First-principles data

TiB in Pnma; r2SCAN; intrinsic resistivity at 300 K: 16 uOhm cm [lab value: resistivity 40 μΩ cm (rhombic)]
ZrAs in Fm-3m; PBEsol; intrinsic resistivity at 300 K: 34 uOhm cm [lab value: ZrAs (P63/mmc): resistivity 393 μΩ cm (powder, 300 K, four-lead)]
YNiC in P4_2/mmc; r2SCAN; intrinsic resistivity at 300 K: 9 uOhm cm
Y4ZnS2 in Cmcm; r2SCAN; intrinsic resistivity at 300 K: 99 uOhm cm
Zr2InN MAX phase; r2SCAN; intrinsic resistivity at 300 K: 31 uOhm cm
YCoSi2 in Cmcm; PBEsol; intrinsic resistivity at 300 K: 24 uOhm cm
Sr2CuGa in R3m; PBEsol; intrinsic resistivity at 300 K: 46 uOhm cm
La3Pt2 in R-3; r2SCAN; intrinsic resistivity at 300 K: 216 uOhm cm
Sc5Hf3N8 in R-3m; r2SCAN; intrinsic resistivity at 300 K: 10 uOhm cm
alpha-MoB; r2SCAN; intrinsic resistivity at 300 K: 13 uOhm cm [lab value: resistivity 45 μΩ cm (α, 298 K)]
ScNiAl2 in Cmcm; r2SCAN; intrinsic resistivity at 300 K: 17 uOhm cm
W2Si in I4/mcm; r2SCAN; intrinsic resistivity at 300 K: 23 uOhm cm
Sr4PdCu3 in P-6m2; r2SCAN; intrinsic resistivity at 300 K: 14 uOhm cm
LaCuSi in P6_3/mmc; r2SCAN; intrinsic resistivity at 300 K: 49 uOhm cm
In3GeO6 in Cmc21; r2SCAN; intrinsic resistivity at 300 K: 32 uOhm cm
Pt2In3 in P-3m1; r2SCAN; intrinsic resistivity at 300 K: 9 uOhm cm
Zr4NiZn in I422; r2SCAN; intrinsic resistivity at 300 K: 124 uOhm cm
Y6BeSe5 in C2/m; r2SCAN; intrinsic resistivity at 300 K: 31 uOhm cm
ZnTi3N2 in P63/mmc; r2SCAN; intrinsic resistivity at 300 K: 50 uOhm cm
Zr4AlN2 in Cmcm; r2SCAN; intrinsic resistivity at 300 K: 38 uOhm cm
Cu3SiSe4 in I-42m; r2SCAN; intrinsic resistivity at 300 K: 44 uOhm cm
K2AgAu in Cmcm; r2SCAN; intrinsic resistivity at 300 K: 28 uOhm cm
Ho4PtSi3 in Pmm2; r2SCAN; intrinsic resistivity at 300 K: 57 uOhm cm
Ti3ON in R3c; r2SCAN; intrinsic resistivity at 300 K: 73 uOhm cm